First-principles data

MoAgCl6 (R-3), uniaxial strain ε = -1% along [1-100]
functional: DFT-r2SCAN
volume: 24 Å³/atom

Tl2Cu2ZrSe4 (C2/m)
functional: DFT-HSE06
volume: 24 Å³/atom

Ga8P7Sb (I-42m)
functional: PET-OMAD-S (machine-learned potential)
volume: 21 Å³/atom

Cr2GeN (P63/mmc)
functional: DFT-r2SCAN
volume: 12 Å³/atom

HfTaSiGe (P21/m)
functional: DFT-PBEsol
volume: 16 Å³/atom

MgZn5O6 (C222), -0.8% (010) biaxial strain
functional: DFT-PBEsol
volume: 12 Å³/atom

Ba2FePbO6 (Fm-3m)
functional: CHGNet 0.3.0 (machine-learned potential)
remark: not the ground state
volume: 15 Å³/atom

NbCr3Al2C2 (P3m1)
functional: DFT-r2SCAN
volume: 12 Å³/atom

Sc3Ru4Sb (R-3m)
functional: DFT-PBEsol
volume: 16 Å³/atom

tetragonal barium molybdate, +1.5% (001) biaxial strain
functional: DFT-HSE06
volume: 17 Å³/atom
lab value: unstrained BaMoO4 (I41/a): volume = 16.67 Å³/atom (298 K, diffraction)

Na2ZnSnSe4 (I-42m)
functional: revTPSS
volume: 24 Å³/atom

AgSnBi (Cm)
functional: DFT-PBEsol
volume: 27 Å³/atom